FePt6Au (P4/mmm) by r2SCAN-L (remark: doubtful) => DOS within ~0.2 eV of EF 0.854 states/eV per atom, spin polarisation of the electronic states near the Fermi level -9.53 %
Ti2Ca2As2OCl2 (I4/mmm), -0.75% (001) biaxial strain by r2SCAN => DOS within ~0.2 eV of EF 0.247 states/eV per atom, spin polarisation of the electronic states near the Fermi level 44.77 %, largest local spin magnetic moment μ_spin 0.557 μB
Ru2CeCP (Cmcm) by PBEsol => DOS within ~0.2 eV of EF 1.216 states/eV per atom
InPtTi6 (Pm-3), under 6 GPa pressure by HSE06 => DOS within ~0.2 eV of EF 0.600 states/eV per atom
ordered Ti2Mo0.5W0.5Ni (P4/mmm) by HSE06 => DOS within ~0.2 eV of EF 0.592 states/eV per atom
Sn5AuSb4 (I4/mmm) by MGGAC => DOS within ~0.2 eV of EF 0.468 states/eV per atom
Al6CoGe2 (P-6) by HSE06 => DOS within ~0.2 eV of EF 0.208 states/eV per atom
Ni2Mo2Si3Ge (P4mm) by WC => DOS within ~0.2 eV of EF 0.747 states/eV per atom
FeB (Cmcm), +1.5% [010] uniaxial strain by TPSS => DOS within ~0.2 eV of EF 0.686 states/eV per atom, ⟨vF⟩ 3.093 10⁵ m/s, spin polarisation of the electronic states near the Fermi level -43.82 %, largest local spin magnetic moment μ_spin 1.545 μB; vs experimental value: unstrained FeB (Pnma): ordered moment = 1.1 μB (for Fe, 4 K, magnetisation)
GaIr2Ti (I4/mmm), -3% [001] uniaxial strain by HSE12s => DOS within ~0.2 eV of EF 0.190 states/eV per atom, ⟨vF⟩ 8.665 10⁵ m/s, energy relative to the unstrained structure 12.59 meV/atom, stress along the uniaxial loading direction (positive for tension) -9.466 GPa
Cu4AuCa2As3 (P-4m2), +2.4% (001) biaxial strain, out-of-plane dimension fixed by HSE06 => DOS within ~0.2 eV of EF 0.178 states/eV per atom
NiRu3W2 (Cm), -1.2% (100) biaxial strain by HSE06 => DOS within ~0.2 eV of EF 0.714 states/eV per atom, energy relative to the unstrained structure 3.667 meV/atom, average in-plane stress (σxx + σyy)/2 (tensile > 0) -3.609 GPa
HfNb2Si2C5 (R3m) by PBEsol => DOS within ~0.2 eV of EF 0.367 states/eV per atom
Co3MoSiGe3 (P1), under 2.5 GPa pressure by PBEsol => DOS within ~0.2 eV of EF 0.819 states/eV per atom
Ta5Nb2 (I4/mmm), -1.5% biaxial strain in the (001) plane by rMS-RPBEl (remark: doubtful: the k-mesh, or the interpolation on it, may be too coarse) => DOS within ~0.2 eV of EF 1.366 states/eV per atom
Zr3C4 (Immm) by optB88-vdW => DOS within ~0.2 eV of EF 0.423 states/eV per atom